Simulation summary

Compound  Symmetry  Case  Functional  Result  observed
Nb4V2Si5  Ibam  -  r2SCAN  heat of formation -0.68 eV atom⁻¹  -
cubic CGaTm3  Pm-3m, No. 221  -  r2SCAN  elastic shear modulus 80 GPa; Young's modulus 187 GPa  -
Ag2In  P42/mnm  -  Meep, on r²SCAN  extinction ratio of the wire-grid polariser at a wavelength of 365 nm 20.4 dB; WGP transmission T (λ = 365 nm) 72 %  -
trigonal Fe2Ga3Mn4  P-3m1, No. 164  -  r2SCAN  net magnetization 2.10 μ_B/atom  -
tetragonal CrO6TaTi  P4_2nm, No. 102  gap: HSE06, wavelength: 290, period: 80, width: 24, height: 119  Meep, on r²SCAN+U with the gap of HSE06  extinction ratio of the wire-grid polariser at a wavelength of 290 nm 5.7 dB; WGP transmission T (λ = 290 nm) 86 %  -
orthorhombic AsCdPSn  I2_12_12_1, No. 24  -  Meep, on r²SCAN with the gap of HSE06  WGP extinction ratio at λ = 193 nm 18.8 dB; TM transmittance of the wire grid at 193 nm 32 %  -
La4Cu2O  C2/m  (10-1) surface  r²SCAN+rVV10  surface energy 1.02 J/m²  -
tetragonal Ba2Nb5O9  P4/mmm, No. 123  -  r2SCAN  mean atomic volume 13.4 Å³ per atom  volume 13.29 Å³/atom (diffraction)
BiPt2Te3  P-3m1  -  r2SCAN  net magnetization 0.00 μ_B/atom  -
orthorhombic AsInO3  Pnma, No. 62  -  HSEsol  computed band gap 3.36 eV  -
RhPBr2  P3m1  -  HSE06+D3  mean atomic volume 21.1 Å³ per atom  -
Sc5SbTe4  R-3m  -  r²SCAN, from the optical spectrum  free-carrier plasma energy 2.99 eV  -